compound; space group; system; method; remark; result; expt.
ZnMg3SeTe3; Pmm2; -; HISS; -; theoretical lowest direct band-gap energy E_dir 2.840 eV; -
CaMg2Au3; P4/mmm; -; HSE06; -; compression modulus 71 GPa; -
zinc tin antimonide; I-42d, tetragonal; +0.75% biaxial strain parallel to (110); r2SCAN; -; strain perpendicular to the (110) plane -0.430 %; -
ordered Sc0.25Ga0.25Al0.5N; Cm, monoclinic; -; vdW-DF-C09; doubtful: it includes the strain energy of another functional's geometry; formation energy from the elements -1.51 eV atom⁻¹; -
AlLi2; C2/m, monoclinic; -; r2SCAN+SOC; -; mean density of states in a window of roughly ±0.2 eV centred on EF 0.288 states/eV per atom; -
ordered TiS0.4Se1.2Te0.4; P3m1, trigonal; +2% biaxial strain parallel to (0001); HSE06; -; mean density of states in a window of roughly ±0.4 eV centred on EF 0.268 states/eV per atom; -
Au2Mn; Immm, orthorhombic; -; r2SCAN; -; "mean density of states in a window of roughly ±0.2 eV centred on EF 0.321 states/eV per atom; avg. Fermi velocity vF 8.696 10⁵ m/s; spin polarization around the Fermi energy -14.38 %; maximum atom-resolved spin moment 4.218 Bohr magnetons"; Au2Mn (I4/mmm): ordered moment = 3.5 μB (for Mn)
CoSi2VZr; I-4m2, tetragonal; -; SevenNet-0 (machine-learned potential); -; maximum zone-centre phonon frequency ω_max of the modelled cell 497.4 1/cm; -